DFT results

Within DFT (r2SCAN), GaNbO3 in C2/m is found to have a net magnetization of 0.00 μB per atom.
Within r2SCAN+rVV10, SrCaGe in Pnma is found to have an enthalpy of formation of -0.74 eV/atom.
Within DFT (r2SCAN), Ir₇TcN₁₆ in P1 is found to have an average volume per atom of 9.2 Å³/atom.
The (111) surface of TiSi2O6 in C2/c was studied in r2SCAN+rVV10, where its γ_surf equals 1.42 J/m².
Within DFT (r2SCAN), a (2 0 1̄)-oriented surface of Ba₄Mg in C2/m is found to have an adsorption energy of the undissociated NH₃ molecule with the r²SCAN meta-GGA of -0.58 eV.
A (134̄1)-oriented surface of PtICl in R3̄m was studied in r2SCAN+rVV10, where its γ_surf equals 0.18 J/m².
Within DFT (r2SCAN), Ca₃Fe₂Re₂O₁₂ in P1 is found to have an enthalpy of formation of -2.28 eV/atom.
A (3 2 1)-oriented surface of LaAl₁₁ in I4₁/amd was studied in DFT (r2SCAN), where its γ_surf equals 0.93 J/m².
Zr₄FeCo in I422 was studied in DFT (r2SCAN), where its bulk modulus B_0 equals 110 GPa.
Within hybrid DFT (HSE06), Rb₂Pd₃Se₄ in Fddd is found to have a calculated minimum vertical gap between the valence and conduction bands of 1.84 eV and a calculated SOC-corrected band gap of 1.66 eV.
LaPt2Si2 in P4/nmm was studied in r2SCAN+rVV10, where its bulk modulus B_0 equals 157 GPa.
Within r2SCAN+rVV10, NbSeBr₃ in P2/c is found to have a bulk modulus B_0 of 17 GPa.
Within DFT (r2SCAN), Pm₂SeO₆ in P2₁/c is found to have a density of 6.60 g/cm3 and a decomposition energy (negative if stable) of 49 meV atom⁻¹.
NaScP2S6 in P-31c was studied in DFT (r2SCAN), where its net magnetization equals 0.00 μB per atom.
A (0 1 0)-oriented surface of Hf₁₅WO₃₂ in P1 was studied in DFT (r2SCAN) (remark: may be polar), where its γ_surf equals 1.76 J/m².
Within r2SCAN+rVV10, Zr3WN6 in Ia-3 is found to have an enthalpy of formation of -1.45 eV/atom.
A Beᵢ center in Zr₈N₇ in C2/m was studied in DFT (r2SCAN), where its interstitial beryllium binding energy equals -1.56 eV, its partial atomic volume of a single added Be atom equals 7.3 Å3 and its change in total magnetization of the cell upon insertion of one Be atom equals 0.00 μB.
Within G0W0 from r2SCAN (with r2SCAN's spin-orbit coupling added), K2Sn2S3 in P21/c is found to have a calculated lowest direct G₀W₀ quasiparticle gap including SOC of 3.16 eV and a calculated G0W0+SOC direct–fundamental gap difference of 0.24 eV.
The (102) surface of BaCdPF in P4/nmm was studied in r2SCAN+rVV10, where its depth of the conduction band minimum below the vacuum level in semilocal DFT equals 2.30 eV and its VBM depth below vacuum (semi-local functional) equals 3.73 eV.
Within DFT (r2SCAN), beta-iron tetraphosphide is found to have a bulk modulus B_0 of 147 GPa.
Pr₃NbO₇ in Cmcm was studied in HSE06 with spin-orbit coupling where it matters, at 300 K (remark: without spin-orbit coupling), where its electron density-of-states effective mass (HSE06) equals 7.39 m_e.
Within DFT (r2SCAN), a (101̄0)-oriented surface of gallium iodate in P6₃ is found to have an ionization potential (IP) of 7.84 eV.
A neutral V_{N} center in SrLaN₂ in C2/m was studied in DFT (r2SCAN), where its change in total supercell magnetisation on introducing a vacancy equals 1.02 μB.
BaCoO₂ in P3₁21 was studied in hybrid DFT (HSE06), where its enthalpy of formation equals -2.08 eV/atom.
NaYSe₂ in R3̄m was studied in r2SCAN+rVV10, where its minimum anti-site pair energy equals 1.05 eV.
TiNb₅C₄ in C2/m was studied in DFT (r2SCAN), where its bulk modulus B_0 equals 235 GPa.
T′-lanthanum cuprate in I4/mmm was studied in DFT (r2SCAN), where its average volume per atom equals 14.5 Å³/atom. Experimentally, La2CuO4 (Cmce) has a volume of 13.58 Å³/atom (diffraction).
The (110) surface of Cu2CdSnTe4 in I-4 (slab: large) was studied in RPBE, where its adsorption energy of OOH calculated with the RPBE functional equals 3.391 eV.
Within DFT (r2SCAN), Cd5Te4Se in Imm2 is found to have an electronic part of the relative permittivity at the r²SCAN level of 7.36.
Within DFT (r2SCAN), NiAu₃ in P4/mmm is found to have an average volume per atom of 15.8 Å³/atom.
Within DFT (PBEsol), In3Te2Se2 in R-3m is found to have an average volume per atom of 27.4 Å³/atom.
CaTiAs2 in R-3m was studied in DFT (r2SCAN), where its density equals 4.66 g/cm3, its decomposition energy (negative if stable) equals -10 meV atom⁻¹, its cohesion energy equals 4.31 eV/atom and its N(E_F) equals 0.20 per eV per atom.